Calculations on InGa3O6 (No. 146) (uniaxial [0001] strain of +2.4%, laterally clamped) with GGA-PBE (remark: without LO-TO splitting) yield a highest phonon wavenumber at q = 0 (without LO–TO splitting) of 605 cm⁻¹.
With rev-vdW-DF2, we obtain for Sn2Si4C3Ge3 (No. 156) ((0001) in-plane biaxial strain of +2.4%) (remark: doubtful) a strain energy of 9.827 meV per atom and a half-trace of the in-plane stress tensor (compression negative) of 4.024 GPa.
Calculations on PtAu (No. 166) with AM05 yield a DOS within ~0.2 eV of E_F of 0.601 states/eV per atom and a mean Fermi velocity ⟨v_F⟩ of 6.345 10⁵ m/s.
With rev-vdW-DF2, we obtain for alpha-Hg2MoO4 (C2/c) (+1.6% uniaxial strain along [001]) a CBM effective mass of 0.55 mₑ.
With GGA-PBE, we obtain for LiBaLaTeO6 (No. 216) (at 4 GPa) an atomic volume of 13 Å3/atom.
With PET-OMAD-S (machine-learned potential), we obtain for an atomically thin sheet of MoReSe4 (ε_biax = -1% in plane) a strain energy of 2.579 meV per atom and a mean in-plane 2D stress (positive = tensile) of -1.365 N/m.
With GGA-PBE, we obtain for an atomically thin sheet of molybdenum disulphide (MoS2) an E_vac − E_VBM of 5.9 eV.
Calculations on PdNi2 (No. 71) (uniaxial [001] strain of -0.75%) with GGA-PBE (remark: doubtful) yield a mean transverse strain ε_trans of 0.281 %.
With GGA-PBE, we obtain for Sr2ZrRuO6 (No. 87) a density of 5.792 g/cc, a ⟨d_NN⟩ of 2.138 angstrom, a lattice parameter a of 5.705 angstrom, a c-axis length of 8.166 angstrom and a mean distance between the zirconium site and the 6 closest atoms of 2.085 angstrom.
Calculations on GeSSe (No. 156) with SevenNet-l3i5+D3(BJ) (machine-learned potential) yield an E_f of -0.3 eV/atom.
Calculations on LiMgP (No. 129) with GW (G0W0@LDA) yield a theoretical bandgap energy of 2.5 eV. In the lab, LiMgP (F-43m) shows a band gap of 2.43 eV (optical).
Calculations on Ga5AlN6 (No. 146) (uniaxial [0001] strain of -0.5%) with r²SCAN yield a CBM effective mass of 0.21 mₑ.